PtCo3Pd (space group Imm2) by HSE06 → magnetization M 1.39 μB per atom
Mn2CoIn (space group F-43m) by LDA (VWN) (remark: doubtful) → magnetization M 0.49 μB per atom [experiment: saturation moment per atom = 0.475 μB (polycrystal, 5 K, SQUID)]
C20H16Br4FeS8Se8 (space group P-1), under uniaxial strain of -0.5% in the [010] direction by r2SCAN+D3(BJ) → magnetization M 0.08 μB per atom
Ti4MnSe8 (space group R-3m) by TASK → magnetization M 0.53 μB per atom
MnAl (manganese aluminum) (space group Pm-3m) by MN12-SX → magnetization M 1.65 μB per atom
PuPt3 (space group Pm-3m) by HSE06 (remark: doubtful) → magnetization M 1.05 μB per atom
CoNi3Cu2 (space group P3m1), +2.4% uniaxial strain along [11-20] by PBEsol → magnetization M 0.53 μB per atom
NbCo3NiAg (space group R3m), at 4 gigapascals by HSE06 → magnetization M 0.88 μB per atom
Ba2PVN4 (space group P4mm) by PBEsol → magnetization M 0.09 μB per atom
Mn4Ni3Al (space group Immm) by PBEsol (remark: doubtful) → magnetization M 0.20 μB per atom
CrPd2 (space group Cmcm) by SOGGA (remark: not the ground state) → magnetization M 1.09 μB per atom
Ir2Co7Ni (space group P3m1), at 10 GPa by LDA → magnetization M 1.06 μB per atom